Calculated properties

trigonal BeZn2Se3 (P3m1, no. 156), at 1 GPa
functional: DFT-r2SCAN
volume: 20.6 Å³ per atom

orthorhombic Cs2AgAuTiS4 (C222, no. 21), at 0.5 GPa
functional: DFT-r2SCAN
volume: 27.4 Å³ per atom

WC-type HfS (P-6m2)
functional: DFT-r2SCAN
volume: 17.1 Å³ per atom

C49 hafnium disilicide (Cmcm, no. 63), at 4 GPa
functional: r²SCAN+SOC
volume: 15.7 Å³ per atom
experimental value: HfSi2 (Cmcm) at ambient pressure: volume = 16.23 Å³/atom (diffraction)

tetragonal SrHfO3 (I4/mcm)
functional: optB88-vdW
volume: 13.7 Å³ per atom

rhombohedral ordered SrS0.5Te0.5 (R-3m, no. 166)
functional: PET-OMAD-S (machine-learned potential)
volume: 31.0 Å³ per atom

cubic MnFeNiGa (F-43m, no. 216)
functional: MACE-MPA-0 (machine-learned potential)
volume: 12.1 Å³ per atom

monoclinic K2CaMg2Te4 (C2/m, no. 12)
functional: MACE-MPA-0 (machine-learned potential)
volume: 35.7 Å³ per atom

monoclinic ordered Sc2Se1.5S0.5Te (C2, no. 5)
functional: r²SCAN+SOC
volume: 26.6 Å³ per atom

rhombohedral Cu3Pt (R-3m, no. 166)
functional: DFT-PBEsol
volume: 12.6 Å³ per atom

1T-vanadium ditelluride (P-3m1, no. 164)
functional: HSE06+D3(BJ)
volume: 23.9 Å³ per atom
experimental value: VTe2 (C2/m): volume = 24.47 Å³/atom (diffraction)

Ti2TaAl3 (Cmmm)
functional: PET-MAD-S 1.6 (machine-learned potential)
volume: 16.2 Å³ per atom

rhombohedral LuAuSSe (R-3m, no. 166)
functional: DFT-PBEsol
volume: 21.6 Å³ per atom

hexagonal ordered Fr3SeI0.5Br0.5 (P-6m2, no. 187), -2% biaxial strain in the (0001) plane
functional: DFT-r2SCAN
volume: 58.0 Å³ per atom

tetragonal CaAuAl (P4/nmm, no. 129)
functional: DFT-HSE06
volume: 22.4 Å³ per atom

cubic Pt6CuSb (Fm-3m, no. 225)
functional: PET-OMat-S (machine-learned potential)
volume: 15.8 Å³ per atom